Compound & Symmetry & Case & Theory & Result & expt. \\
\hline
TaNbW2Co8 & P3m1 & Ni substituting for Co (site 2 of 4), 1 in 24 & DFT-r2SCAN & DOS within ~0.4 eV of E$_F$ 1.397 states/eV per atom & - \\
SrGe$_2$O$_5$ & No. 2 & neutral strontium vacancy, 48-atom cell, from the pure elements & r2SCAN+rVV10 & ΔE$_f$ 10.9 eV & - \\
dicobalt carbide & No. 58 & - & PET-OMat-S (machine-learned potential) & average volume per atom 9 Å3/atom & volume 9.38 Å³/atom (diffraction) \\
PbGe3Se4 & Pm & - & rVV10 & average volume per atom 27 Å3/atom & - \\
(010)-oriented Cs$_2$Cd$_2$SnTe$_4$ surface & No. 12 & 7.0 Å film & DFT-HSE06 & calculated direct band gap 1.380 eV & - \\
(110)-oriented SrPdTe surface & No. 109 & 9.4 Å film & DFT-HSE06 & VBM depth below vacuum 4.0 eV & - \\
(110)-oriented ordered W$_{0.25}$Mo$_{0.75}$ surface & No. 225 & 4.4 Å film & DFT-PBEsol & surface energy γ 3.1 J m⁻² & - \\
CePdP & No. 194 & - & DFT-PBEsol & spin polarization around the Fermi energy 75.44 %; highest spin magnetic moment among all atomic sites 0.738 Bohr magnetons & - \\